Simulation summary

Hg2SSe (I41/amd) / r²SCAN / DOS within ~0.2 eV of E<sub>F</sub>: 0.466 states/eV per atom
B1 LaS / PBEsol / stiffness matrix element C44: 23.12 GPa / isotropic Poisson ratio (VRH): 0.293 / polycrystalline longitudinal sound velocity: 5.052 km s⁻¹ / transverse elastic wave velocity in the polycrystal: 2.731 km s⁻¹ / Debye characteristic temperature from elastic data: 312.8 K [observed: Debye temperature 276 K (calorimetric, low-temperature specific heat)]
cubic CoPtPdCu (F-43m) / SCAN+rVV10 / DOS within ~0.2 eV of E<sub>F</sub>: 0.712 states/eV per atom / mean carrier speed at the Fermi energy: 3.244 10⁵ m/s / spin polarisation near the Fermi level: -72.49 % / largest atomic spin magnetic moment: 2.241 Bohr magnetons
orthorhombic Cu<sub>2</sub>SnTe<sub>3</sub> (Imm2), biaxially strained by +0.5% in the (010) plane / r2SCAN+SOC / DOS within ~0.2 eV of E<sub>F</sub>: 0.096 states/eV per atom / E<sub>strain</sub>: 0.434 meV per atom / average in-plane stress (tensile positive): 0.470 GPa
monoclinic Pd<sub>6</sub>Pt (C2/m) / r²SCAN / DOS within ~0.2 eV of E<sub>F</sub>: 2.000 states/eV per atom / arithmetic mean of the Voigt and Reuss shear moduli: 45.45 GPa / VRH Young's modulus: 126.7 GPa / isotropic Poisson ratio (VRH): 0.393 / polycrystalline longitudinal sound velocity: 4.418 km s⁻¹ / transverse elastic wave velocity in the polycrystal: 1.854 km s⁻¹
trigonal CsMgIrCl<sub>6</sub> (P312) / vdW-DF-cx / bulk modulus: 23 GPa
rhombohedral Ga<sub>2</sub>SeTe<sub>2</sub> (R-3m) / r2SCAN+rVV10 (remark: doubtful: it relaxed to a cell whose proportions differ from the given one's by over 8%) / computed band gap E<sub>g</sub>: 0.0 eV [observed: Ga2SeTe2 (defect zincblende, vacancies without long-range order, F-43m): band gap 1.27 eV (optical transmission and reflectance)]
tetragonal ordered Ta<sub>1.5</sub>Nb<sub>1.5</sub>In (I4mm) / r²SCAN / a-axis lattice constant: 4.850 angstrom / length of lattice vector c: 12.77 angstrom / volumetric mass density: 11.62 g/cm³ / nearest-neighbor distance averaged over all atoms: 2.870 angstrom
tetragonal SrPO<sub>3</sub> (I4/mmm) / revM06 / E<sub>onset</sub> (α = 10 μm⁻¹): 5.591 eV / R at 589 nm: 12.63 % / real part of the complex refractive index at 589 nm: 2.103 / imaginary part of the refractive index at 589 nm: 0.000 / real part of the complex refractive index at 193 nm: 2.074 / imaginary part of the refractive index at 193 nm: 0.811
trigonal Ti<sub>3</sub>TaSn<sub>2</sub> (P-3m1) / r²SCAN / bulk modulus: 136 GPa
tetragonal W<sub>8</sub>Pt (I4/mmm) / PBEsol / volume per atom: 16 Å3/atom
trigonal NbW<sub>3</sub>S<sub>5</sub>Te<sub>3</sub> (P3m1) / HSE06+D3(BJ) / computed band gap E<sub>g</sub>: 0.0 eV
GaAlSb2 (Pmm2) / r²SCAN / E<sub>form</sub>: -0.2 eV atom⁻¹
hexagonal MoP (P6<sub>3</sub>/mmc), biaxially strained by -1% in the (0001) plane / LDA / DOS within ~0.2 eV of E<sub>F</sub>: 0.415 states/eV per atom / mean carrier speed at the Fermi energy: 6.099 10⁵ m/s / E<sub>strain</sub>: 3.237 meV per atom / average in-plane stress (tensile positive): -3.839 GPa
orthorhombic PbBi<sub>2</sub>S<sub>4</sub> (Cmcm) / LDA / effective mass of electrons: 0.18 m0
ZrTe (P-6m2), +1.5% uniaxial strain along [1-100] / HSE06 (remark: doubtful: the average over energy may be far from the value at the Fermi level itself, and can even change the other way) / DOS within ~0.2 eV of E<sub>F</sub>: 0.105 states/eV per atom